Calculated properties

Within hybrid DFT (HSE06), K2Li2GeS4 (C222) is found to have an atomic volume of 22.8 Å3/atom.
CuMn2F6 (P42/mnm) was studied in r²SCAN+U, where its atomic volume equals 12.7 Å3/atom.
orthorhombic Ca2Co2GaSi3 (Amm2) was studied in DFT (r2SCAN), where its atomic volume equals 17.1 Å3/atom.
Experiment gives MnS (F-43m) a volume of 21.95 Å³/atom (diffraction). zinc blende MnS was studied in DFT-PBE, where its atomic volume equals 20.5 Å3/atom.
Within r²SCAN+U+rVV10, orthorhombic Ti2SeBr4 (Imm2) is found to have an atomic volume of 26.2 Å3/atom.
Within r²SCAN+U, CaCo2O4 (I41/a) is found to have an atomic volume of 11.1 Å3/atom.
When Li2SiO3 (Cmc21) is measured, the volume is 9.84 Å³/atom (diffraction). monoclinic Li2SiO3 (Cc) was studied in hybrid DFT (HSE06), where its atomic volume equals 9.8 Å3/atom.
In the lab, AgBaErS3 (C2/m) shows a volume of 24.02 Å³/atom (diffraction). monoclinic AgBaErS3 (C2/m) was studied in DFT-PBE, where its atomic volume equals 24.7 Å3/atom.